Simulation summary

Crystal; Space group; System; Theory; Remark; Result; lab value
Mg3Si2O5(OH)4; P31m; -; DD-r²SCANH; -; excess of the smallest direct bandgap over the fundamental bandgap at the DD-r2SCANH level 0.00 eV; -
Ti₆HgTl; Pm3̄; -; DFT-r2SCAN; -; average volume per atom 17.7 Å³/atom; -
Ta₂Pd₃Se₈; Pbam; -; DFT-HSE06; -; "calculated minimum direct band gap 1.21 eV; calculated SOC-corrected band gap 1.14 eV"; -
La2Cu2Ag; Cmmm; (061) surface; DFT-r2SCAN; -; surface energy σ 0.91 J/m^2; -
LiNdS₂; I4₁/amd; -; r²SCAN+rVV10; -; formation energy from the elements -2.04 eV per atom; -
Y₆Mg₅Sn; Cmmm; (132) surface plane; DFT-r2SCAN; -; WF 3.66 eV; -
Pb₈In₁₅AlO₄₀; Cm; -; DFT-r2SCAN; -; average volume per atom 14.8 Å³/atom; -
RbLiS; P4/nmm; -; DFT-HSE06; -; calculated minimum direct band gap 4.03 eV; -
Y₃ZrO; Pm3̄m; -; DFT-r2SCAN; -; "shear modulus of elasticity 40 GPa; E 102 GPa"; -
Na₂GeSe₃; P2₁/c; -; r²SCAN+rVV10; -; net magnetization 0.00 Bohr magnetons per atom; -
Li₁₆Mn₇TiTe₈O₄₈; R3; -; r²SCAN+U; -; average volume per atom 9.4 Å³/atom; -
MoMn₃B₄; Pm; -; DFT-r2SCAN; -; "shear modulus of elasticity 180 GPa; E 425 GPa"; -
Ni₂SiO₄; Fd3̄m; -; r²SCAN+U, quasi-harmonic to first order; -; "directionally averaged coefficient of linear thermal expansion α_L at room temperature from r2SCAN+U 5.8 ppm/°C; r²SCAN+U average coefficient of linear thermal expansion between 300 and 1000 K 7.4 ppm/°C; average Grüneisen parameter at room temperature (r2SCAN+U) 1.24; isochoric thermal pressure coefficient γ_V at room temperature from r2SCAN with a Hubbard U correction 3.80 MPa/K"; linear thermal expansion coefficient = 9.7 10⁻⁶/K (single crystal, 296 to 973 K, single-crystal X-ray diffraction)
Nd₂TeS₂; P3̄m1; -; r²SCAN+rVV10; 4f moments left out; net magnetization 0.00 Bohr magnetons per atom; -
palmierite-type Ba3Nb2O8; R-3m; -; HSEsol; -; average volume per atom 16.9 Å³/atom; volume = 17.29 Å³/atom (diffraction)
HgCd₂TeSe₂; Cmc2₁; -; HSE06 with spin-orbit coupling where it matters, at 300 K; -; hole density-of-states effective mass (HSE06) 0.68 mₑ; -